First-principles data

| crystal | space group | system | observed | method | result |
|---|---|---|---|---|---|
| NaScP$_2$O$_7$ | C2, no. 5 | - | NaScP2O7 (P21/c): volume 13.09 Å³/atom (293 K, diffraction) | DFT-HSE06 | V/N 11.8 A^3/atom |
| Cd3S2Te | P3m1 | (11-20) surface, 6.4 Å film | - | vdW-DF-cx | EA 3.90 eV |